Computed values

SevenNet-l3i5 (machine-learned potential) run on rhombohedral Li2NbSbO6 (R-3) finished: formation energy = -2.06 eV/atom
SCAN run on rhombohedral SrZrO3 (SZO) (R3m) finished: volume = 14.2 Å³/atom; vs measured: SrZrO3 (Pnma): volume 13.79 Å³/atom (diffraction)
GFN1-xTB (tight binding) run on monoclinic WMoS2Se2 (Pm), +3% biaxial strain in the (001) plane (remark: doubtful: it relaxed to a cell whose proportions differ from the given one's by over 8%) finished: energy relative to the unstrained cell = 18.70 meV/atom, mean in-plane stress, positive in tension = 5.212 GPa
DFT (r2SCAN) run on B2 cobalt aluminide (Pm-3m) (remark: doubtful: it includes the strain energy of another functional's geometry) finished: energy relative to the P2/m structure = -185.8 meV/atom